First-principles data

Compound, Space group, Method, Remark, Result, lab value
CeOF₂, P2₁2₁2₁, r2SCAN, -, bulk modulus B_0 141 GPa, -
dicalcium ferrite (Ca₂Fe₂O₅), Pmn2₁, r2SCAN+U, -, mass density 3.89 g/cc; energy above the convex hull of competing phases 136 meV atom⁻¹, "Ca2Fe2O5 (Pnma): density = 4.02 g/cm³ (single crystal, X-ray density, X-ray diffraction)"
Zn₃FeSe₃S, Pmm2, HSE06, -, maximum magnetic moment on an individual atom 3.48 Bohr magnetons; net magnetization 0.00 T; energy by which FM order is favored over the best competing order -103 meV per magnetic atom, -
Mn5As2Se2, Cccm, r2SCAN, -, mass density 4.83 g/cc; E_coh 3.63 eV per atom, -
Sr₂CoTeO₆, P2₁/c, r2SCAN, -, E_f -2.1 eV per atom, -
CsSc(SeO4)2, P-3m1, HSE06, -, E_f -1.6 eV per atom, -
Fe3Al2B2, Cmmm, r2SCAN, -, volume 10 Å3/atom, -
Ruddlesden-Popper Sr2ZrO4, I4/mmm, r2SCAN, the crystal is unstable, O₂ release energy 11.42 eV per molecule, -
Rb₃As₇, Cm, DD-r2SCANH with spin-orbit coupling, -, computed band-gap energy 2.6 eV, -
rhombohedral iron(III) fluoride, -, r2SCAN, -, volume 13 Å3/atom, volume = 12.98 Å³/atom (diffraction)
MgS2O7, C2, PBE, -, computed minimum direct band gap 5.46 eV, -
MoReN, P-6m2, r2SCAN, -, E_f -0.3 eV per atom, -
BeInAsTe, Pmn21, HSE06, -, computed minimum direct band gap 1.96 eV, -
SrCu₂SiP₃, P4₂/mmc, r2SCAN, -, net spin moment 0.0 μ_B/atom, -
Cs₃CoFeO₅, Pm, PBE+U, -, mass density 4.35 g/cc, -
FeBe₅, P3̄m1, r2SCAN, -, maximum magnetic moment on an individual atom 2.38 Bohr magnetons; net magnetization 0.50 T; Fermi-level spin polarization magnitude 14 %; energy by which FM order is favored over the best competing order 22 meV per magnetic atom, -
AgCuO₂, C2/m, HSE06, -, computed minimum direct band gap 1.20 eV, -
Fe₃Ga₂Ge₃, P4̄n2, r2SCAN, -, maximum magnetic moment on an individual atom 1.94 Bohr magnetons; net magnetization 0.00 T, -
Hg₂WMoF₆, Fm3̄m, PBE, -, computed minimum direct band gap 1.20 eV, -
La₂MnGaO₆, P2₁/c, r2SCAN+rVV10, -, volume 12 Å3/atom, -
K2BeS2, P21/c, r2SCAN, -, mass density 2.04 g/cc; energy above the convex hull of competing phases 14 meV atom⁻¹; E_coh 3.60 eV per atom, -
antiperovskite Ca₃PbO, -, r2SCAN+rVV10, -, computed band-gap energy 0.2 eV, -
Li₂Sr₂O₃, I2₁3, HSE06, -, E_f -2.2 eV per atom, -
NiTa4Te4, Ibam, r2SCAN+rVV10, the magnetic order is undecided, net spin moment 0.0 μ_B/atom, -